DFT (r2SCAN) run on barite-type KClO₄ finished: formation enthalpy = -0.7 eV atom⁻¹; vs experiment: formation enthalpy = -432.8 kJ/mol, or -0.7476 eV/atom (298.15 K, evaluated thermochemical table)
DFT (PBE) run on LiSiB6 (Immm) finished: formation enthalpy = -0.2 eV atom⁻¹
DFT (PBE) run on orthorhombic UGeN (Cmcm, No. 63) finished: formation enthalpy = -0.9 eV atom⁻¹
r2SCAN+rVV10 run on orthorhombic W₂Te₃Se (Pmn2₁, No. 31) finished: formation enthalpy = -0.2 eV atom⁻¹
r2SCAN+rVV10 run on rhombohedral FrLaS₂ (R-3m, No. 166) finished: formation enthalpy = -2.1 eV atom⁻¹
DFT (r2SCAN) run on rhombohedral Li₅Pt₂H₁₂ (R-3m, No. 166) finished: formation enthalpy = -0.4 eV atom⁻¹
r2SCAN+rVV10 run on monoclinic VP₂O₇ (P2₁, No. 4) finished: formation enthalpy = -2.5 eV atom⁻¹
DFT (PBE) run on trigonal PbSiF₆ (P312, No. 149) finished: formation enthalpy = -2.9 eV atom⁻¹
DFT (r2SCAN) run on EuPdAu4 (R3m) finished: formation enthalpy = -0.5 eV atom⁻¹
DFT (PBE) run on tetragonal Ti₆BiSb (P-4m2, No. 115), non-spin-polarized finished: formation enthalpy = -0.2 eV atom⁻¹
r2SCAN+rVV10 run on triclinic Cu₃BeI₅ (P1, No. 1) finished: formation enthalpy = -0.3 eV atom⁻¹
DFT (r2SCAN) run on tetragonal Cs₂NiO₂ (I4/mmm, No. 139) finished: formation enthalpy = -1.3 eV atom⁻¹
r2SCAN+U run on AgCrF5 (P-1) finished: formation enthalpy = -2.3 eV atom⁻¹
r2SCANh run on Ba2CaWO6 (I4/m) finished: formation enthalpy = -3.1 eV atom⁻¹
DFT (r2SCAN) run on tetragonal LaOsSi (P4/nmm, No. 129) finished: formation enthalpy = -0.7 eV atom⁻¹
r2SCAN+rVV10 run on Li4CuO2F3 (C2/m) finished: formation enthalpy = -2.4 eV atom⁻¹
DFT (r2SCAN) run on orthorhombic Rb₂Sr(O₂)₂ (Ibam, No. 72) finished: formation enthalpy = -1.6 eV atom⁻¹
DFT (LDA) run on monoclinic TlP₆Cl (Pc, No. 7) finished: formation enthalpy = -0.2 eV atom⁻¹
DFT (r2SCAN) run on tetragonal AuIn₂ (I4/mcm, No. 140) finished: formation enthalpy = -0.2 eV atom⁻¹; vs experiment: AuIn2 (Fm-3m): formation enthalpy = -18 kcal/mol (298.15 K)
r2SCAN+rVV10 run on tetragonal MnThO (P4/nmm, No. 129) finished: formation enthalpy = -1.8 eV atom⁻¹
DFT (PBE) run on tetragonal Mn₃RhC (P-4m2, No. 115) finished: formation enthalpy = 0.0 eV atom⁻¹
DFT (r2SCAN) run on orthorhombic Mn₆PdAu₂ (Fmmm, No. 69) finished: formation enthalpy = -0.3 eV atom⁻¹
r2SCAN+U run on monoclinic Na₅V₂F₉ (Cm, No. 8) finished: formation enthalpy = -2.9 eV atom⁻¹
DFT (r2SCAN) run on SrB2O3F2 (P31m) finished: formation enthalpy = -3.2 eV atom⁻¹
DFT (r2SCAN) run on monoclinic K₂HfO₃ (C2/m, No. 12) finished: formation enthalpy = -2.7 eV atom⁻¹
DFT (PBE) run on tetragonal BaIrGe₃ (I4mm, No. 107) finished: formation enthalpy = -0.5 eV atom⁻¹
DFT (PBE) run on tetragonal BaCrCl₄ (I4₁/a, No. 88) finished: formation enthalpy = -1.7 eV atom⁻¹
DFT (r2SCAN) run on rhombohedral Pa₂OsAs (R-3m, No. 166) finished: formation enthalpy = -0.8 eV atom⁻¹
DFT (r2SCAN) run on AgScS2 (P1), no spin finished: formation enthalpy = -1.4 eV atom⁻¹
r2SCAN+U run on orthorhombic ZnMn₂FeO₄ (Cmmm, No. 65) finished: formation enthalpy = -1.7 eV atom⁻¹
r2SCAN+rVV10 run on hexagonal SrHgCdF₆ (P-6, No. 174) finished: formation enthalpy = -2.8 eV atom⁻¹
DFT (r2SCAN) run on orthorhombic Zn(OH)₂ (Cmc2₁, No. 36) finished: formation enthalpy = -1.2 eV atom⁻¹; vs experiment: Zn(OH)2 (P212121): formation enthalpy = -641.9 kJ/mol (single crystal, 298 K)